| Crystal | Space group | System | Method | Calculated smallest direct gap [eV] | experiment |
|---|---|---|---|---|---|
| monoclinic ordered MoSe1.25Te0.75 | Pm | - | LDA | 0.861 | - |
| monoclinic La1 O4 Ta1 | P2/c | under uniaxial strain of +1% in the [001] direction | PBEsol | 4.168 | - |
| tetragonal BaTiO3 | - | ε = +1% along [001], all other strain components zero | GW (G0W0 from PBEsol) | 3.880 | unstrained BaTiO3 (tetragonal, P4mm): smallest direct gap 3.13 eV (single crystal, 298 K, from k^2 extrapolation, optical absorption edge) |
| rhombohedral B2 N1 P1 | R3m | (0001) in-plane biaxial strain of -1% | PBE | 1.527 | - |
| tetragonal Ba1 Hf2 O6 Sr1 | P4/mmm | +3% equibiaxial strain in (001), other strain components zero | LDA | 3.586 | - |
| tetragonal Mg2 N4 Si1 Sn1 | I-4 | (001) in-plane biaxial strain of -1% | HSE06@PBE | 3.697 | - |
| Pb5S3Se2 | R-3m | +1.5% biaxial strain in the (0001) plane | PBE | 0.345 | - |
| orthorhombic Al3 As5 Ga3 N1 | Pmm2 | - | LDA | 0.669 | - |
| trigonal ordered Cd0.5Mg0.5Te | P3m1 | (0001) in-plane biaxial strain of +1.6% | GW (G0W0 from PBEsol) | 2.058 | - |
| tetragonal K2 Nb1 O6 Ta1 | P4/mmm | sheared by +3% between the [110] and [001] axes | r2SCAN+rVV10 | 2.370 | - |
| trigonal Au1 Bi1 F1 N1 | P3m1 | - | r2SCAN | 0.995 | - |
| monoclinic Cd1 O2 Sn1 | P21/m | with the lattice vectors of PbSnO2 | HSE06@PBE | 1.210 | - |
| rhombohedral Cd1 O6 Sn2 Zn1 | R3 | - | PBE0@PBE | 3.684 | - |
| monoclinic ordered Ge0.25Si0.75O2 | C2/m | with the lattice vectors of SnSi3O8 | PBE | 2.437 | - |
| tetragonal Ca1 O3 Pb1 | I4/mcm | - | r2SCAN | 0.512 | - |
| luzonite AlGa3As4 | P-43m | - | HSE06@PBE | 1.544 | Ga0.75Al0.25As (alloy, F-43m): band gap 1.81 eV (film, 300 K, direct, reflectivity) |
| monoclinic H1 Hf2 Na1 O5 | Cm | - | PBE+D3(BJ) | 2.996 | - |
| cubic Hf1 O6 Sn1 Sr2 | Fm-3m | - | GW (G0W0 from PBE) | 5.331 | - |
| trigonal Al2 In1 O6 Sc1 | P-3m1 | 6 GPa | GW (G0W0 from PBE) | 5.202 | - |
| SnGe3O8 | P2 | +2% uniaxial strain along [001] | GW (G0W0 from PBEsol) | 3.141 | - |
| trigonal ordered MgS0.5Se0.5 | P3m1 | 2 GPa | HSE06@PBE | 3.847 | - |
| In5AlSb6 | P3m1 | on the lattice of Ga5AlSb6 | HSE06 | 1.287 | - |
| monoclinic La1 Nb2 O8 Y1 | C2 | - | HSE06@PBE | 5.738 | - |
| baddeleyite-type TiO2 | P21/c | sheared by +3% between the [001] and [010] axes | PBE | 2.409 | unstrained TiO2 (anatase, I41/amd): smallest direct gap 3.98 eV (experiment quoted from earlier work) |